Simulation summary

Within r2SCAN, monoclinic Se4 V2 Zr1 in No. 8 is found to have a maximum atom-resolved spin moment of 2.400 μB.
Within optB88-vdW, YInRu2O7 in Imma (remark: not the ground state) is found to have a total magnetic moment per atom of 0.26 μ_B/atom.
Within PBEsol, hexagonal Al4SiC4 (-2% (0001) biaxial strain) is found to have an electron effective mass of 0.33 m0.
Within PBEsol, D022 VPt3 (opposite spins on successive (101) layers) is found to have a density of electronic states g(E) within roughly 0.4 eV on either side of the Fermi level of 1.009 states/eV per atom, a maximum atom-resolved spin moment of 0.000 μB and a ΔE with respect to the FM-initialized state of 3.22 meV per V atom. Measurements on VPt3 (phase not stated) find an ordered moment of 1 μB (for V, 1.7 K, atomically ordered).
Within PBEsol, Cs2CrClBr5 in I4mm (spins alternating (110) planes) is found to have a ρ_calc of 4.389 g/cm³ and a ⟨d_NN⟩ of 2.684 Å.
Within mTASK, monoclinic Re3 S3 Se2 Te1 in No. 8 is found to have a density of electronic states g(E) within roughly 0.2 eV on either side of the Fermi level of 0.287 states/eV per atom.
Heusler-type trimanganese silicide was studied in r2SCAN+rVV10, where its total magnetic moment per atom equals 1.77 μ_B/atom.
Within PBEsol, tetragonal Ni1 V2 in No. 139 is found to have an atomic volume of 12.2 Å³ per atom.
Within PBEsol+DMFT, trigonal Mn3 Nb1 Zn8 in No. 156 (under 5 GPa pressure) is found to have a largest paramagnetic-state d-shell local moment at long times of 3.500 μB and a largest unscreened (instantaneous) d-shell local moment of 3.623 μB.
hexagonal Ge1 Si1 in No. 186 was studied in r2SCAN, where its atomic volume equals 21.3 Å³ per atom.
La6Cr6P17 in Fmm2 was studied in PBE, where its calculated band gap on the k-point mesh, which may exceed the true gap (0 if below 0.1 eV) equals 0.00 eV.
rhombohedral Ge1 I2 La2 in No. 166 (under 2 GPa pressure) was studied in PET-OMat-S+D3(BJ) (machine-learned potential), where its atomic volume equals 34.0 Å³ per atom. Measurements on Ge1 I2 La2 (R-3m) at ambient pressure find a volume of 37.51 Å³/atom (diffraction).
monoclinic B3 C1 Fe1 Mn3 in No. 6 (+2.4% (001) biaxial strain) was studied in PBEsol, where its total magnetic moment per atom equals 0.77 μ_B/atom.
trigonal Cl6 K2 Pu1 in No. 164 was studied in PET-OMat-S (machine-learned potential), where its lowest q = 0 optical phonon frequency ν_opt (minus sign if imaginary) equals -43.48 1/cm.
tetragonal N2 O5 Zr4 in No. 108 (+2% (110) biaxial strain, out-of-plane dimension fixed) was studied in PBEsol (remark: without LO-TO splitting), where its top zone-centre optical mode equals 714 1/cm.
tetragonal Al4 P3 Sb1 in No. 115 was studied in PBEsol (remark: doubtful), where its orientationally averaged effective hole mass (harmonic average) equals 0.348 m0.
Within RPA@r2SCAN, tetragonal Ir1 Ni1 in No. 141 is found to have a formation enthalpy of -0.01 eV/atom.
Within r2SCAN, tetragonal Al3 La2 Pd4 Si1 in No. 115 (+2.4% (100) biaxial strain, out-of-plane dimension fixed) is found to have a ⟨d_NN⟩ of 2.697 Å, a shortest bond length from Pd to its first coordination sphere of 2.528 Å and a maximum first-shell Pd–neighbour separation r_max of 2.641 Å.
Within r2SCAN0, tetragonal Br1 Cl14 P3 in No. 87 is found to have a calculated min. direct gap of 3.809 eV.
Within PBEsol+SOC, monoclinic Hg1 N2 in No. 12 (under 2 GPa pressure) is found to have a calculated electronic band gap of 0.00 eV.
Within MACE-MPA-0 (machine-learned potential), triclinic As2 Fe3 O8 in No. 2 is found to have an isotropic shear modulus μ (Hill approximation) of 26.62 GPa, a Young's modulus (Voigt–Reuss–Hill average) of 69.75 GPa, a polycrystalline Poisson's ratio ν (Hill average) of 0.310, a polycrystalline longitudinal sound velocity of 4.750 km/s, an aggregate shear-wave velocity V_S of 2.491 km/s and a Θ_D (elastic) of 350.4 K.
tetragonal carbon dioxide (CO2) in No. 136 (under 3 GPa pressure) was studied in rVV10, where its lowest q = 0 optical phonon frequency ν_opt (minus sign if imaginary) equals 136.3 1/cm.
Within PBE0@PBE, monoclinic bismuth bromide (BiBr3) in No. 14 (under uniaxial strain of +1% in the [010] direction) is found to have a calculated min. direct gap of 4.114 eV.
hexagonal Mg3 N3 P1 in No. 194 was studied in PBEsol, where its isotropic shear modulus μ (Hill approximation) equals 45.93 GPa, its Young's modulus (Voigt–Reuss–Hill average) equals 119.6 GPa, its C11 equals 132.2 GPa, its C12 equals 85.37 GPa, its C13 equals 71.19 GPa and its C33 equals 193.4 GPa.
monoclinic Cs2 Hf1 Pb1 Se4 in No. 10 was studied in SCAN+rVV10, where its orientationally averaged effective hole mass (harmonic average) equals 0.369 m0.
AuCu2Sn4 in C2/m was studied in r2SCAN, where its Au-site bond length averaged over the 8 nearest neighbours equals 2.836 Å.
cubic Ca8 Ir1 in No. 225 was studied in PBEsol, where its calculated electronic band gap equals 0.00 eV.
monoclinic C1 N1 Zr2 in No. 12 was studied in PBEsol, where its formation enthalpy equals -1.49 eV/atom.
tetragonal F4 Gd3 Se2 in No. 139 was studied in PBEsol, where its C13 equals 57.77 GPa, its C33 equals 130.3 GPa, its C44 equals 24.68 GPa, its maximum atom-resolved spin moment equals 6.746 μB, its polycrystalline Poisson's ratio ν (Hill average) equals 0.308 and its polycrystalline longitudinal sound velocity equals 4.252 km/s.
Y2ZnAl in P4/mmm was studied in r2SCAN, where its density of electronic states g(E) within roughly 0.2 eV on either side of the Fermi level equals 0.535 states/eV per atom, its mean carrier speed at the Fermi energy equals 3.913 10⁵ m/s, its isotropic shear modulus μ (Hill approximation) equals 43.07 GPa, its Young's modulus (Voigt–Reuss–Hill average) equals 106.4 GPa, its C11 equals 98.51 GPa and its C12 equals 47.24 GPa.
Within r2SCAN, monoclinic Mn3 O8 S1 in No. 3 (remark: not the ground state) is found to have a S-site bond length averaged over the 6 nearest neighbours of 1.680 Å.
Within MACE-MPA-0 (machine-learned potential), Ti2MnPt2CuAl2 in P-4m2 (remark: without LO-TO splitting) is found to have a top zone-centre optical mode of 297 1/cm.